DFT results

Si3CGe2(11-20) surface (P3m1), 7.3 Å thick by r2SCAN meta-GGA → conduction band minimum below the vacuum level 4.8 eV
Ni3InBi (P-6m2) by PET-OMat-S (machine-learned potential) → compression modulus 111 GPa
Hf2PSe2 (R-3m), Hf-site Nb (Nb(Hf)), 1-in-14 replacement by HSE06+D3(BJ) → mean density of states in a window of roughly ±0.4 eV centred on E_F 0.210 states/eV per atom
Zr2TiMoC4 (R3m), neutral Mo antisite on the Ti site (Mo(Ti)), 32-atom supercell, referenced to the pure elements by r2SCAN meta-GGA → defect formation energy 1.8 eV
MgHg2ZnS4(11-20) surface (R3m), 6.0 Å thick by HSE06 hybrid DFT → mean NN distance 2.374 Å, slab thickness d between the centres of the outermost atoms 4.473 Å, minimum distance between any two atoms 2.277 Å
Sr2Pd4P3 (I-4m2) by PET-OMat-S (machine-learned potential) → second-order elastic constant C44 35.50 GPa, Voigt-Reuss-Hill Poisson ratio ν_VRH 0.329, longitudinal wave speed c_L in a polycrystal 4.633 km s⁻¹, transverse elastic wave velocity in the polycrystal 2.341 km s⁻¹, Debye temperature from elastic wave velocities 291.3 K
Nb3W5 (Im-3m), neutral W antisite on the Nb site (W(Nb)), 32-atom host supercell by OFR2 → mean density of states in a window of roughly ±0.4 eV centred on E_F 0.501 states/eV per atom
Pd5InGe (P4/mmm), neutral Pd antisite on the In site (Pd(In)), 28-atom supercell, referenced to the pure elements by DFT (PBEsol) → defect formation energy 2.0 eV
β-ZnMoO4 by N12-SX → calculated largest eigenvalue gap in the neighborhood of the Fermi level 3.865 eV, calculated E_LUMO − E_HOMO 3.865 eV [experimental value: band gap 3.17 eV (powder, diffuse reflectance)]
RbCl2 (I4/mmm), neutral Rb interstitial (Rb(i)), 30-atom host supercell by HSE06 hybrid DFT → total magnetic moment per cell 1 μB
SnGe11 (P31m), neutral Sn-on-Ge antisite (site 1 of 5), 36-atom cell, Ge-rich by DFT-LDA (remark: doubtful: it includes the strain energy of another functional's geometry) → defect formation energy -0.4 eV
Ag3Au2In (P1) by r2SCAN meta-GGA → mean bond length at the Au site for 12-fold coordination 2.943 Å